* trigonal scandium molybdenum oxide (Sc2MoO6) in No. 150: r²SCANh V/N 11.6 Å³/atom
* orthorhombic bismuth indium oxide (Bi2In4O9) in No. 55: DFT-r2SCAN V/N 15.5 Å³/atom
* tetragonal ordered Cd0.8Zn0.2Se in No. 82: DFT-r2SCAN V/N 27.5 Å³/atom
* hexagonal scandium thallium carbide (Sc2TlC) in No. 194: r²SCAN+rVV10 V/N 18.4 Å³/atom
* monticellite (calcium magnesium orthosilicate): DFT-r2SCAN V/N 12.1 Å³/atom [lab value: volume 12.24 Å³/atom (diffraction)]
* orthorhombic palladium zinc phosphide (Pd5Zn2P) in No. 55: DFT-r2SCAN V/N 14.3 Å³/atom
* orthorhombic intermetallic KPd2Pb in No. 59: DFT-r2SCAN V/N 27.0 Å³/atom
* orthorhombic zinc indium aluminum oxide (ZnInAlO4) in No. 63: r²SCANh V/N 11.4 Å³/atom
* hexagonal intermetallic ScZr7 in No. 187: DFT-r2SCAN V/N 23.6 Å³/atom
* monoclinic Y2CaSe2S2 in No. 10: r²SCAN+rVV10 V/N 26.7 Å³/atom
* tetragonal dimanganese silicate in No. 122: DFT-r2SCAN V/N 12.2 Å³/atom [lab value: Mn2SiO4 (Pnma): volume 11.62 Å³/atom (diffraction)]
* ScZr2In in P4/mmm: DFT-r2SCAN V/N 22.5 Å³/atom
* tetragonal sodium tin selenide (Na4SnSe4) in No. 114: r²SCAN+rVV10 V/N 26.4 Å³/atom
* orthorhombic Sr2Si in Pnma: DFT-HSE06 V/N 33.4 Å³/atom [lab value: volume 33.35 Å³/atom (diffraction)]
* tetragonal neodymium silver silicide (NdAg2Si2) in No. 139: DFT-r2SCAN V/N 19.1 Å³/atom [lab value: volume 18.97 Å³/atom (diffraction)]
* orthorhombic thallium strontium bromide (TlSrBr3) in No. 63: rev-vdW-DF2 V/N 35.1 Å³/atom
* monoclinic magnesium vanadium oxide (Mg5VO6) in No. 12: r²SCAN+U V/N 9.5 Å³/atom
* LaTaN3 in C2/m: DFT-r2SCAN V/N 14.8 Å³/atom
* Ca3Zn2Ge3 in Cmcm: DFT-r2SCAN V/N 22.9 Å³/atom
* tetragonal lanthanum tin selenide (La2SnSe) in No. 141: DFT-HSE06 V/N 32.0 Å³/atom
* kawazulite (Bi2Te2Se): r²SCAN+D4 V/N 33.4 Å³/atom
* SrBi2Te4 in R-3m: rev-vdW-DF2 V/N 35.6 Å³/atom
* monoclinic gadolinium disulfide in No. 14: r²SCAN+rVV10 V/N 20.4 Å³/atom
* triclinic Al2Ge4O12 in No. 2: r²SCAN+rVV10 V/N 12.6 Å³/atom
* monoclinic lanthanum nickel rhodium oxide (La2NiRhO6) in No. 14: DFT-r2SCAN V/N 12.2 Å³/atom
* monoclinic iron monoxide in No. 15: r²SCAN+U V/N 10.3 Å³/atom [lab value: FeO (R-3m): volume 10.04 Å³/atom (12 K, diffraction)]
* BaMn2O4 in P21/m: r²SCAN+U V/N 13.9 Å³/atom
* rhombohedral Sc2GeTe4 in No. 166: r²SCANh V/N 30.0 Å³/atom
* rhombohedral ZnHgTeSe in No. 160: HSE06+D3 V/N 27.7 Å³/atom
* monoclinic hafnium zirconium nitride (Hf5ZrN5) in No. 12: DFT-r2SCAN V/N 12.7 Å³/atom
* tetragonal calcium chromium carbide (CaCr4C4) in No. 87: DFT-PBEsol V/N 10.5 Å³/atom
* cubic intermetallic Sr3Ni4In4 in No. 217: DFT-r2SCAN V/N 22.5 Å³/atom